PBEsol run on Fe3Co2Al3 (R3m), at 9 GPa finished: mean atomic volume = 10.7 Å³/atom
GAM run on Be2Zn2STe3 (R3m) finished: mean atomic volume = 24.8 Å³/atom
rev-vdW-DF2 run on InS (P63/mmc) finished: mean atomic volume = 26.8 Å³/atom; vs measured: InS (Pnnm): volume = 23.29 Å³/atom (diffraction)
PBEsol run on V2CrMo3Mn6 (I4mm), at 3 GPa finished: mean atomic volume = 11.9 Å³/atom